[HSE] PbCu2GeO4 (space group I222): calculated direct gap Eg,dir = 2.411 eV
[LDA+U] TiBi2FeO6 (space group #148): net magnetization = 0.40 μB per atom
[r²SCAN] Na2PdNiO4 (space group #10), ferromagnetic alignment: net magnetization = 0.25 μB per atom
[CHGNet 0.3.0 (machine-learned potential)] AlInBi4Se8 (space group #10), -1% [100] uniaxial strain: atomic volume = 27.2 Å³ per atom
[GGA-PBEsol] MnAu3Mg (space group #11) (remark: without LO-TO splitting): highest-frequency Γ mode without LO–TO splitting = 261 1/cm
[GGA-PBEsol] FeAg8 (space group #139): DOS within ~0.2 eV of EF = 0.710 states/eV per atom, electron spin polarization in an energy window around EF = -64.76 %, largest atomic spin magnetic moment = 2.971 Bohr magnetons
[GGA-PBEsol] Cr8Ru (space group #139): atomic volume = 11.4 Å³ per atom
[DFT-LDA] CuCd2GaTe4 (space group #121): atomic volume = 29.5 Å³ per atom
[evGW@r²SCAN] K3AlF6 (space group #225), (001) in-plane biaxial strain of -2%: calculated energy band gap = 12.02 eV
[PET-MAD-S 1.6 (machine-learned potential)] Sr2Au6Ge (space group #225): shear modulus (VRH average) = 6.00 GPa, modulus of elasticity (Hill average) = 17.53 GPa, second-order elastic constant C11 = 107.0 GPa, second-order elastic constant C12 = 56.12 GPa, second-order elastic constant C44 = 0.82 GPa, Hill-averaged Poisson ratio = 0.460
[r²SCAN] UNi4Zn (space group #216), (001) in-plane biaxial strain of +2.4%: R(589 nm) = 60.16 %, real part of the complex refractive index at 589 nm = 3.766, imaginary part of the refractive index at 589 nm = 3.885, real part of the complex refractive index at 193 nm = 1.355, imaginary part of the refractive index at 193 nm = 2.455
[DFT-LDA] Ta4Se3S5 (space group #160) (remark: doubtful: it includes the strain energy of another functional's geometry): energy difference ΔE with respect to the Cm arrangement having 58% dissimilar-atom pairs = 1.665 meV per atom
[HISS] SrCa4Ag5 (space group P4/mmm): DOS within ~0.2 eV of EF = 0.589 states/eV per atom
[r²SCAN] SrP (space group #12): mean distance between the P site and its first-shell neighbors = 2.872 Å
[DFT-LDA] ScTaO4 (space group #4), +4.5% [100]/[010] shear strain: calculated energy band gap = 3.08 eV
[SCAN] C8H6S2 (space group #14), -1.5% [001] uniaxial strain: CBM effective mass = 3.02 m_0
[r²SCAN-L] Sr4IrAg3 (space group R-3m): atomic volume = 28.0 Å³ per atom
[PET-OMAD-S (machine-learned potential)] Ti6GaSi (space group #187): ΔHf = -0.43 eV atom⁻¹
[r²SCAN] Mg3N2 (space group #164): D_calc = 2.931 g/cm³, ⟨dNN⟩ = 2.120 Å, cell parameter a = 3.415 Å, c = 5.659 Å, mean distance between the Mg site and its first-shell neighbors = 2.229 Å; vs measured: Mg3N2 (Ia-3): density = 2.704 g/cm³ (X-ray)
[r²SCAN] ZrPtSi (space group #62), +3.6% [100] uniaxial strain: atomic volume = 16.6 Å³ per atom; vs measured: unstrained ZrPtSi (Pnma): volume = 16.17 Å³/atom (295 K, diffraction)
[HSE] Mg2TaN3 (space group #15), uniaxial strain ∥ [010]: +1.5%, transverse dimensions constant: calculated direct gap Eg,dir = 3.466 eV, orientationally averaged effective hole mass (harmonic average) = 0.593 m_0, strain energy per atom = 1.656 meV per atom, uniaxial tensile stress (negative in compression) = 3.080 GPa
[r²SCAN+D3(BJ)] C4H8N10O8 (space group P-1), -1.5% biaxial strain in the (001) plane: d_max from H to its first coordination shell = 1.033 Å, out-of-plane strain normal to (001) = 1.633 %
[GGA-PBEsol] Cd6MnTe7 (space group #160): atomic volume = 33.8 Å³ per atom
[HSE] Ag2CdZn3Ga2S8 (space group #1), under 8 GPa: calculated energy band gap = 3.01 eV